{"formula": "WMoO6", "sg": "P21", "xc": "HSE06@PBE", "computed energy band gap [eV]": 2.86}
{"formula": "SnSi11", "sg": "P3m1", "case": "on the lattice of GeSi11", "xc": "GFN1-xTB (tight binding)", "computed energy band gap [eV]": 0.00}
{"formula": "wurtzite Si0.5Ge0.5", "xc": "GW (G0W0@PBE)", "computed energy band gap [eV]": 0.88, "measured": "Si0.5Ge0.5 (alloy, amorphous): optical gap 1.45 eV (film, hydrogenated a-Si,Ge:H, about 50 at.% Ge, glow discharge, Tauc plot)"}
{"formula": "Hf3TiO8", "sg": "P2/m", "xc": "DFT-PBEsol", "computed energy band gap [eV]": 2.32}
{"formula": "Co2Ta", "sg": "Fd-3m, cubic", "xc": "DFT-PBEsol", "computed energy band gap [eV]": 0.00}
{"formula": "HgGeSe2", "sg": "Pmn21, orthorhombic", "case": "-1.2% (001) biaxial strain", "xc": "DFT-HSE06", "remark": "doubtful", "computed energy band gap [eV]": 0.81}
{"formula": "Al2GaSb2As", "sg": "Imm2, orthorhombic", "xc": "HSE06@PBE", "computed energy band gap [eV]": 1.15}
{"formula": "MgO", "sg": "F-43m", "xc": "HSE06@PBE", "computed energy band gap [eV]": 5.21, "measured": "MgO (Fm-3m): band gap 7.8 eV"}